Calculated properties

* tetragonal Rb$_{2}$SnTe$_{5}$ in I4/mcm, tetragonal: HSE06 theoretical minimum direct band gap 1.11 eV
* monoclinic KBaLu$_{3}$O$_{6}$ in C2, monoclinic: HSE06 theoretical minimum direct band gap 5.36 eV
* orthorhombic Ca$_{2}$MgP$_{2}$ in Ibam, orthorhombic: HSE06 theoretical minimum direct band gap 2.10 eV
* orthorhombic Cs$_{2}$CuO$_{2}$ in Immm, orthorhombic: r2SCAN theoretical minimum direct band gap 0.38 eV
* monoclinic C$_{2}$N$_{4}$Se$_{2}$ in C2/m, monoclinic: r2SCAN+D4 theoretical minimum direct band gap 1.71 eV
* cubic KTlPo in F$\bar{4}$3m, cubic: PBE theoretical minimum direct band gap 1.43 eV
* triclinic PdAuF$_{5}$ in P$\bar{1}$, triclinic: HSE06 theoretical minimum direct band gap 2.31 eV, crystal density 5.83 g/cm³
* trigonal Sr$_{2}$SbAs in P31m, trigonal: HSE06 theoretical minimum direct band gap 1.21 eV
* hexagonal LiSiN in P6$_{3}$mc, hexagonal: HSE06 theoretical minimum direct band gap 2.01 eV
* orthorhombic Ba$_{2}$YGaTe$_{5}$ in Cmc2$_{1}$, orthorhombic: HSE06 theoretical minimum direct band gap 1.15 eV [lab value: band gap 1.08 eV (powder, diffuse reflectance)]
* tetragonal LiAlS$_{2}$ in I$\bar{4}$2d, tetragonal: HSEsol theoretical minimum direct band gap 4.41 eV, crystal density 2.09 g/cm³, formation energy ΔE$_{cp}$ relative to the most competing phases -60 meV atom⁻¹
* tetragonal LaBiOSe$_{2}$ in P4/nmm, tetragonal: r2SCANh theoretical minimum direct band gap 1.20 eV, crystal density 6.88 g/cm³
* cubic RaO in Fm$\bar{3}$m, cubic: r2SCAN theoretical minimum direct band gap 2.24 eV
* AgScSe2 in Pnma: HSE06 theoretical minimum direct band gap 1.65 eV
* cubic CsMgSbF$_{6}$ in F$\bar{4}$3m, cubic: HSE06 theoretical minimum direct band gap 5.92 eV, crystal density 4.18 g/cm³
* triclinic Ag$_{3}$Au$_{5}$S$_{4}$ in P1, triclinic: HSE06 theoretical minimum direct band gap 1.12 eV
* monoclinic CaNi$_{2}$PtO$_{6}$ in C2, monoclinic: r2SCAN theoretical minimum direct band gap 0.72 eV
* tetragonal MgSO$_{4}$ in I$\bar{4}$, tetragonal: HSE06 theoretical minimum direct band gap 7.40 eV, crystal density 1.89 g/cm³, formation energy ΔE$_{cp}$ relative to the most competing phases 13 meV atom⁻¹ [lab value: MgSO4 (orthorhombic): density 2.908 g/cm³ (calculated crystallographic density)]
* ICl in P21/c: HSEsol theoretical minimum direct band gap 3.00 eV, theoretical E$_{g}$ (with SOC) 2.81 eV, crystal density 3.67 g/cm³, formation energy ΔE$_{cp}$ relative to the most competing phases -12 meV atom⁻¹ [lab value: density 3.86 g/cm³ (α, 273 K)]
* orthorhombic LiMn$_{2}$O$_{4}$ in Imma, orthorhombic: r2SCAN+U theoretical minimum direct band gap 1.06 eV [lab value: LiMn2O4 (Fd-3m): band gap 1.2 eV]
* cubic Cs$_{2}$Pb$_{2}$O$_{3}$ in I2$_{1}$3, cubic: HSE06 theoretical minimum direct band gap 2.46 eV
* hexagonal Lu$_{3}$CuSiS$_{7}$ in P6$_{3}$, hexagonal: r2SCANh theoretical minimum direct band gap 2.25 eV, crystal density 5.11 g/cm³, formation energy ΔE$_{cp}$ relative to the most competing phases 124 meV atom⁻¹
* As2SeS2 in Cmc21: vdW-DF3-opt2 theoretical minimum direct band gap 1.54 eV
* hexagonal RaBa$_{2}$Lu$_{2}$UO$_{9}$ in P6$_{3}$/mmc, hexagonal: r2SCAN theoretical minimum direct band gap 1.81 eV
* monoclinic PdSO$_{4}$ in C2/c, monoclinic: HSE06 theoretical minimum direct band gap 3.16 eV
* trigonal Rb$_{2}$LaLuO$_{4}$ in P$\bar{3}$m1, trigonal: HSE06 theoretical minimum direct band gap 5.02 eV
* monoclinic Li$_{2}$MnVO$_{4}$ in Pc, monoclinic: r2SCAN+U theoretical minimum direct band gap 1.15 eV
* K2Hg6S7 in P-421m: HSEsol theoretical minimum direct band gap 2.30 eV, crystal density 6.12 g/cm³, formation energy ΔE$_{cp}$ relative to the most competing phases 27 meV atom⁻¹ [lab value: band gap 1.51 eV, density 6.43 g/cm³ (X-ray density)]
* monoclinic NbBr$_{4}$ in Cc, monoclinic: HSE06 theoretical minimum direct band gap 1.30 eV
* tetragonal CsBa$_{2}$Br$_{5}$ in I4/mcm, tetragonal: HSE06 theoretical minimum direct band gap 5.47 eV
* Rh$_{2}$O$_{3}$(II): r2SCAN theoretical minimum direct band gap 0.98 eV [lab value: Rh2O3 (III, Pbca): band gap 1.2 eV]
* trigonal HgReCl$_{6}$ in P312, trigonal: HSE06 theoretical minimum direct band gap 2.52 eV